{"compound": "ScNb2Pd", "space_group": "P4/nmm", "method": "r2SCAN meta-GGA", "volume [Å³ per atom]": 18.0}
{"compound": "Pt3Si", "space_group": "I4/mcm", "method": "r2SCAN meta-GGA", "volume [Å³ per atom]": 14.7}
{"compound": "Rh2Se3", "space_group": "R-3", "method": "r2SCAN meta-GGA", "volume [Å³ per atom]": 19.8}
{"compound": "lammerite (copper(II) arsenate)", "method": "r2SCAN+U", "volume [Å³ per atom]": 11.2, "experiment": "volume 11.37 Å³/atom (diffraction)"}
{"compound": "Y3WN5", "space_group": "Pnma", "method": "r2SCAN meta-GGA", "volume [Å³ per atom]": 15.3}
{"compound": "YTi4N5", "space_group": "P2_1/m", "method": "r2SCAN meta-GGA", "volume [Å³ per atom]": 10.4}
{"compound": "Co2NbSi", "space_group": "Pnma", "method": "r2SCAN meta-GGA", "volume [Å³ per atom]": 12.5}
{"compound": "TiCoNi2Sb4", "space_group": "P3m1", "method": "r2SCAN+rVV10", "volume [Å³ per atom]": 18.8}
{"compound": "SrCO3 (strontium carbonate)", "space_group": "P6_3/m", "method": "r2SCAN meta-GGA", "volume [Å³ per atom]": 16.2, "experiment": "SrCO3 (Pnma): volume 12.76 Å³/atom (diffraction)"}
{"compound": "RhAs4", "space_group": "C2/m", "method": "r2SCAN+rVV10", "volume [Å³ per atom]": 20.5}
{"compound": "MnGa3O6", "space_group": "Ibca", "method": "r2SCAN+U", "volume [Å³ per atom]": 10.1}
{"compound": "Zr3Se5", "space_group": "C2/m", "method": "r2SCAN+rVV10", "volume [Å³ per atom]": 23.9}
{"compound": "Cu2Zr2O5", "space_group": "P-1", "method": "r2SCAN meta-GGA", "volume [Å³ per atom]": 13.6}
{"compound": "MgAuScSiS4", "space_group": "P-1", "method": "r2SCAN+rVV10", "volume [Å³ per atom]": 20.3}
{"compound": "HfInBiSe", "space_group": "P1", "method": "r2SCAN+rVV10", "volume [Å³ per atom]": 25.3}
{"compound": "rhombohedral double perovskite Ba2BiSbO6", "method": "r2SCAN meta-GGA", "volume [Å³ per atom]": 15.7, "experiment": "volume 15.66 Å³/atom (diffraction)"}
{"compound": "TiVSb", "space_group": "P-3m1", "method": "r2SCAN meta-GGA", "volume [Å³ per atom]": 17.6}
{"compound": "Zr2WO7", "space_group": "C2", "method": "r2SCAN+rVV10", "volume [Å³ per atom]": 12.4}
{"compound": "Sr3ZrSe5", "space_group": "C2/m", "method": "r2SCAN meta-GGA", "volume [Å³ per atom]": 29.6}
{"compound": "W2CuSn", "space_group": "F-43m", "method": "r2SCAN meta-GGA", "volume [Å³ per atom]": 16.1}
{"compound": "HgGe2Bi2", "space_group": "I4_1/amd", "method": "r2SCAN+rVV10", "volume [Å³ per atom]": 32.2}
{"compound": "Bi3O2SeSCl", "space_group": "I4mm", "method": "r2SCAN+rVV10", "volume [Å³ per atom]": 21.5}
{"compound": "Al2HfS5", "space_group": "R3m", "method": "r2SCAN+rVV10", "volume [Å³ per atom]": 20.8}
{"compound": "Ni2Pd5Cu4Au", "space_group": "P-3m1", "method": "r2SCAN meta-GGA", "volume [Å³ per atom]": 13.4}